We ran HSE06 on Y2PtTe(11-20) [R-3m] (film thickness 6.1 Å) and found that its calculated smallest direct gap is 0.178 eV.
We ran GAM on ScNbO4(010) [C2/c] (film thickness 15.7 Å) (remark: doubtful: the cells may differ in a second way, such as a distortion that only some of them made, so their differences needn't come from the stated change) and found that its calculated smallest direct gap is 3.474 eV. As measured, bulk ScNbO4 (monoclinic wolframite-type, P2/c) has a band gap of 4.8 eV (powder, UV-vis diffuse reflectance).
When BaLaNO(11-20) [R3m] (film thickness 9.4 Å) is calculated with r2SCAN+rVV10, the calculated smallest direct gap is 1.098 eV.
We ran PBEsol+D3(BJ) on a 2D sheet of SnSSe [P2/m] (layer number N = 1) and found that its calculated smallest direct gap is 1.000 eV.